Computed values

compound & space group & theory & formation energy [eV per atom] & experiment \\
\hline
In$_5$Rh & Pmma & r²SCAN & -0.2 & - \\
Ba2(TeO2)(TeO3) & Pm & r²SCAN & -2.0 & - \\
Y$_2$TmN$_3$ & P-3m1 & r²SCAN & -2.0 & - \\
PuPdCuO$_6$ & P-1 & r2SCAN+U & -1.5 & - \\
Ag$_8$GeS$_6$ & Pmn2$_1$ & r²SCAN & -0.2 & Ag8GeS6 (Pna21): formation enthalpy = -288 kJ/mol (at 298 K, by electromotive force measurements) \\
Ga$_4$IrRh$_3$La$_2$ & P-4m2 & r²SCAN & -0.9 & - \\
TaNb14Rh & Cmmm & r²SCAN & -0.1 & - \\
Sn$_2$AuAgSe$_4$ & Fmm2 & r2SCAN+rVV10 & -0.2 & - \\
C$_{16}$H$_{14}$N$_4$ & P2$_1$/c & r2SCAN+rVV10 & 0.1 & - \\
YMgPt4Al2 & R-3m & r²SCAN & -1.1 & - \\
PdCoLiO$_4$ & Imma & r2SCAN+U & -1.3 & - \\
Y$_2$SmLi$_3$S$_6$ & C2/m & r²SCAN & -2.1 & - \\
YCo3ZnB & P6/mmm & r²SCAN & -0.3 & - \\
Ti$_2$ZrSi & Cmcm & r²SCAN & -0.5 & - \\
Cd$_2$MgSc & Fm-3m & r²SCAN & -0.3 & - \\
AlPd$_3$ & P4/mbm & r²SCAN & -0.6 & - \\
Rh$_3$MnTi$_2$ & P4/mmm & r²SCAN & -0.8 & - \\
Mg4HfNb3N8 & R-3m & r²SCAN & -1.3 & - \\
Pd$_2$Rh$_3$B$_2$ & C2/m & r²SCAN & -0.2 & - \\
Cs$_5$Se$_2$I & I4/mcm & r2SCAN+rVV10 & -1.4 & - \\
Rh$_3$Ru$_2$FeSc$_2$B$_2$ & Pbam & r²SCAN & -0.7 & - \\
Al$_3$Zn$_2$Au$_5$ & P-1 & r²SCAN & -0.3 & - \\
LiTiNiAl & F-43m & r²SCAN & -0.5 & - \\
Pm$_2$PrK$_3$O$_6$ & C2/m & r²SCAN & -2.8 & - \\
Al$_2$Fe$_3$Nb & C2/m & r²SCAN & -0.2 & - \\
Np$_2$AgK$_2$Se$_6$ & P-1 & r2SCAN+rVV10 & -1.3 & - \\
CeMgS3 & P21/m & r²SCAN & -1.8 & - \\
Fe5Cu & Cmmm & r²SCAN & 0.1 & - \\
SnBi$_2$Se$_4$ & Cmcm & r2SCAN+rVV10 & -0.4 & - \\
Eu$_3$Ba$_2$Si$_7$ & P-62m & r²SCAN & -0.6 & - \\
ZrReSi2 & Pbam & r²SCAN & -0.7 & - \\
NiPd2As2 & Ibam & r²SCAN & -0.4 & - \\